Calculated properties

HISS+SOC gives LaNi2Ge2 [I4/mmm] a N(E) within ~0.2 eV of EF of 0.520 states/eV per atom. hybrid DFT (HSE06) gives Ag2YInI6 [R3] a computed Eg of 2.8 eV. hybrid DFT (HSE06) predicts that YAlO3 [Pnma] has a volume per atom of 10 Å³ per atom. In the lab, YAlO3 (P63/mmc) shows a volume of 12.34 Å³/atom (diffraction). DFT (LDA) predicts that cadmoselite (CdSe) has a lowest optical-branch frequency at the BZ center (negative for an imaginary mode) of 32.41 cm^-1. DFT (r2SCAN) predicts that ordered AlAs0.2Sb0.8 [R3m] (uniaxial strain ε = +3% along [1-100]) has a lowest optical-branch frequency at the BZ center (negative for an imaginary mode) of 40.39 cm^-1. HSE12 gives TiGe [P213] (on the lattice of CrGe) a N(E) within ~0.2 eV of EF of 0.498 states/eV per atom. PET-OMat-S (machine-learned potential) gives Zn5NiO6 [C2/m] (+3% shear, axes [100] and [010]) (remark: without LO-TO splitting) a highest Γ-point phonon frequency of 488 cm^-1. PET-MAD-S 1.6 (machine-learned potential) predicts that thortveitite-type In2Si2O7 has a lowest optical-branch frequency at the BZ center (negative for an imaginary mode) of 107.1 cm^-1.